Compound  Symmetry  Case  Theory  Remark  Result  lab value
NbSeI  F-43m  -  HSE06  -  computed E_gap 1.01 eV  -
K3ZnH5  I4/mcm  -  r²SCAN+rVV10  -  V/N 16.8 Å³/atom  volume = 17.83 Å³/atom (diffraction)
T-La2CuO4  I4/mmm  -  r²SCAN+rVV10  -  V/N 13.3 Å³/atom  La2CuO4 (Cmce): volume = 13.58 Å³/atom (diffraction)
RbLiS  P4/nmm  -  r²SCAN+rVV10  -  V/N 23.1 Å³/atom  volume = 23.67 Å³/atom (diffraction)
K2MnCl4  Cmce  -  r²SCAN+U+rVV10  -  V/N 27.4 Å³/atom  -
Pr8Mn7GeO24  P-1  -  r²SCAN+U  4f moments left out  maximum magnetic moment on an individual atom 3.94 μB; magnetization 0.70 T; magnitude of the spin polarization at the Fermi level 100 %; energy of the lowest non-ferromagnetic order relative to the ferromagnetic state 22 meV per magnetic atom  -
GdTiO3  Pnma  -  r2SCAN  -  E_form -3.49 eV/atom  -
Mn2RuPt  I4/mmm  -  PBE  -  V/N 13.6 Å³/atom  -
LiMn2F6  Pc  -  r²SCAN+U  -  E_form -2.90 eV/atom  -
TaOsSi  Pnma  -  r2SCAN  -  volumetric mass density 14.95 g/cm3; energy relative to competing phases -136 meV per atom; atomization energy per atom 7.52 eV/atom; Fermi-level density of states 0.57 per eV per atom  -
CoB2  Pnma  -  r2SCAN  -  net magnetic moment μ 0.29 μB/atom  -
TiTaO4  Cmmm  -  r2SCAN  -  volumetric mass density 7.22 g/cm3; energy relative to competing phases 28 meV per atom; atomization energy per atom 7.12 eV/atom; Fermi-level density of states 0.36 per eV per atom  -
(SF2)(N3S3F3)  P1  -  r²SCAN+D4  -  net magnetic moment μ 0.00 μB/atom  -
simple cubic P  -  -  r²SCAN+rVV10  -  volumetric mass density 3.58 g/cm3; energy relative to competing phases 108 meV per atom; atomization energy per atom 3.44 eV/atom; Fermi-level density of states 0.29 per eV per atom  P (phase not stated): cohesive energy = 79.2 kcal/mol (298 K); P (white (cubic), I-43m): density = 1.82 g/cm³
KFeTe2  I-4m2  -  r2SCAN  -  V/N 32.1 Å³/atom  -
La2CoMnO6  P21/c  -  r²SCAN+U  -  net magnetic moment μ 0.60 μB/atom  saturation moment per atom = 0.568 μB (powder, 5 K, vibrating-sample magnetometry at 5 T)
Li4Mn3GeP2  P4mm  -  r2SCAN  -  net magnetic moment μ 0.00 μB/atom  -
AgCd2GaO4  P-3m1  -  r2SCAN  -  E_form -1.14 eV/atom  -
MnBr2  Cmcm  -  r²SCAN+U+rVV10  -  volumetric mass density 4.27 g/cm3  MnBr2 (P-3m1): density = 4.385 g/cm³ (298 K, specific gravity 25/4 C)
HfAuGa  P-6m2  -  r2SCAN  -  V/N 17.8 Å³/atom  -
Ba3SrB8O16  Pnc2  -  r²SCAN+rVV10  -  shear modulus of elasticity 32 GPa; Young modulus 84 GPa  -
Be3O2F2  Cmc2_1  -  r²SCAN+rVV10  without LO-TO splitting  highest optical phonon frequency at Γ 1034 cm-1  -
Hf4Os5Si  P4/mmm  -  r2SCAN  -  V/N 16.2 Å³/atom  -
LuFe3B2  P6/mmm  -  PBE  -  maximum magnetic moment on an individual atom 1.27 μB; magnetization 0.62 T; magnitude of the spin polarization at the Fermi level 55 %; energy of the lowest non-ferromagnetic order relative to the ferromagnetic state 21 meV per magnetic atom  -
SrCaCr2O4  P4/mmm  -  r²SCAN+rVV10  -  shear modulus of elasticity 90 GPa; Young modulus 219 GPa  -
Ba2Co2O5  C2  -  r²SCAN+U  -  V/N 15.7 Å³/atom  -
RhGe3AsP2  Cm  -  r2SCAN  -  net magnetic moment μ 0.00 μB/atom  -
TaRu3B  Pm-3m  -  r2SCAN  -  computed E_gap 0.00 eV  -
NaPdF6  R-3  -  r²SCAN+rVV10  -  ΔE for F2 release 0.36 eV per molecule; weight fraction released as F2 in the first step 7.8 %  -
SrMnO3  R-3m  -  r²SCAN+U  -  maximum magnetic moment on an individual atom 2.51 μB; magnetization 0.00 T; energy of the lowest non-ferromagnetic order relative to the ferromagnetic state -80 meV per magnetic atom  SrMnO3 (cubic perovskite, Pm-3m): ordered moment = 2.6 μB (for Mn)
Y2H4Te  P-3m1  -  r²SCANh  -  computed E_gap 0.68 eV  -
MgRuGe  Pnma  spin-unpolarized  r2SCAN  -  V/N 16.3 Å³/atom  -